{"formula": "NbN", "sg": "I4_1md, tetragonal", "xc": "rev-vdW-DF2", "elastic modulus C33 [GPa]": 617.5, "elastic modulus C44 [GPa]": 210.9, "Poisson's ratio (Voigt–Reuss–Hill average)": 0.206, "longitudinal acoustic velocity (polycrystalline average) [km s⁻¹]": 8.842, "polycrystalline transverse sound velocity [km s⁻¹]": 5.378, "elastic-constant Debye temperature T_D [K]": 795.2, "observed": "NbN (hexagonal epsilon-NbN, P63/mmc): Poisson's ratio = 0.272 (ceramic, 300 K, ultrasonic interferometry), longitudinal speed of sound = 8.77 km/s (ceramic, 300 K, ultrasonic interferometry), transverse speed of sound = 4.91 km/s (ceramic, 300 K, ultrasonic interferometry); NbN (phase not stated): Debye temperature = 309 K"}
{"formula": "SNAS (Sr3Al3Si2NbO14)", "xc": "PBEsol", "elastic modulus C33 [GPa]": 203.4, "elastic modulus C44 [GPa]": 59.63, "Poisson's ratio (Voigt–Reuss–Hill average)": 0.284, "longitudinal acoustic velocity (polycrystalline average) [km s⁻¹]": 6.475, "polycrystalline transverse sound velocity [km s⁻¹]": 3.558, "elastic-constant Debye temperature T_D [K]": 506.3}
{"formula": "Lu4CGa2", "sg": "I4/mmm, tetragonal", "xc": "r2SCAN", "elastic modulus C33 [GPa]": 116.4, "elastic modulus C44 [GPa]": 8.91, "Poisson's ratio (Voigt–Reuss–Hill average)": 0.341}
{"formula": "LaIr3Ni2", "sg": "P6/mmm, hexagonal", "xc": "r2SCAN", "elastic modulus C33 [GPa]": 356.1, "elastic modulus C44 [GPa]": 95.18, "Poisson's ratio (Voigt–Reuss–Hill average)": 0.318, "longitudinal acoustic velocity (polycrystalline average) [km s⁻¹]": 4.838, "polycrystalline transverse sound velocity [km s⁻¹]": 2.498, "elastic-constant Debye temperature T_D [K]": 328.7}
{"formula": "PbSrAsBr", "sg": "R3m, rhombohedral", "xc": "rev-vdW-DF2", "elastic modulus C33 [GPa]": 31.47, "elastic modulus C44 [GPa]": 14.84, "median optical transition energy [eV]": 3.716, "Poisson's ratio (Voigt–Reuss–Hill average)": 0.261}
{"formula": "ordered Hf0.5Zr1.5PbAs", "sg": "P3m1, trigonal", "xc": "r2SCAN", "elastic modulus C33 [GPa]": 146.4, "elastic modulus C44 [GPa]": 90.14, "Poisson's ratio (Voigt–Reuss–Hill average)": 0.361}
{"formula": "Ba2Ag4InSn3", "sg": "P-4m2, tetragonal", "xc": "PBEsol", "elastic modulus C33 [GPa]": 86.69, "elastic modulus C44 [GPa]": 12.11, "Poisson's ratio (Voigt–Reuss–Hill average)": 0.362, "longitudinal acoustic velocity (polycrystalline average) [km s⁻¹]": 3.269, "polycrystalline transverse sound velocity [km s⁻¹]": 1.522, "elastic-constant Debye temperature T_D [K]": 172.8}
{"formula": "YSc4AlN6", "sg": "P3m1", "xc": "HSE06", "elastic modulus C33 [GPa]": 462.9, "elastic modulus C44 [GPa]": 143.4, "Poisson's ratio (Voigt–Reuss–Hill average)": 0.218, "longitudinal acoustic velocity (polycrystalline average) [km s⁻¹]": 9.396, "polycrystalline transverse sound velocity [km s⁻¹]": 5.642, "elastic-constant Debye temperature T_D [K]": 827.8}
{"formula": "ScIr2Ga4", "sg": "R-3m, rhombohedral", "xc": "HSE06", "elastic modulus C33 [GPa]": 259.9, "elastic modulus C44 [GPa]": 39.72, "Poisson's ratio (Voigt–Reuss–Hill average)": 0.351, "longitudinal acoustic velocity (polycrystalline average) [km s⁻¹]": 4.654, "polycrystalline transverse sound velocity [km s⁻¹]": 2.230, "elastic-constant Debye temperature T_D [K]": 296.1}
{"formula": "TlIn4I5", "sg": "R-3m, rhombohedral", "xc": "r2SCAN", "elastic modulus C33 [GPa]": 18.76, "elastic modulus C44 [GPa]": 12.19, "Poisson's ratio (Voigt–Reuss–Hill average)": 0.330, "longitudinal acoustic velocity (polycrystalline average) [km s⁻¹]": 2.162, "polycrystalline transverse sound velocity [km s⁻¹]": 1.088, "elastic-constant Debye temperature T_D [K]": 103.9}
{"formula": "PAt3", "sg": "R-3, rhombohedral", "case": "on the lattice of AsAt3", "xc": "vdW-DF2", "elastic modulus C33 [GPa]": 11.95, "elastic modulus C44 [GPa]": 4.40, "Poisson's ratio (Voigt–Reuss–Hill average)": 0.273}
{"formula": "ordered Mo0.5W0.5Al5", "sg": "P312, trigonal", "xc": "PBEsol", "elastic modulus C33 [GPa]": 290.6, "elastic modulus C44 [GPa]": 110.2, "Poisson's ratio (Voigt–Reuss–Hill average)": 0.189, "longitudinal acoustic velocity (polycrystalline average) [km s⁻¹]": 7.276, "polycrystalline transverse sound velocity [km s⁻¹]": 4.504, "elastic-constant Debye temperature T_D [K]": 597.6}